According to WC, CaCu5-type SrPt₅ (biaxial ε∥ = -2.4%, (101̄0) plane) has a volume of 18.0 Å³ per atom. Measurements on unstrained SrPt5 (P6/mmm) find a volume of 18.35 Å³/atom (diffraction).
At the PET-MAD-S 1.6+D3(BJ) (machine-learned potential) level, Rb₂PdCl₄ in P4/mmm, tetragonal shows a volume of 31.3 Å³ per atom.
According to LC-ωPBE, L21 TaFe₂Al has a volume of 12.2 Å³ per atom.
According to r²SCAN, bismite (Bi₂O₃) has a volume of 16.7 Å³ per atom. Experiment gives it a volume of 16.47 Å³/atom (diffraction).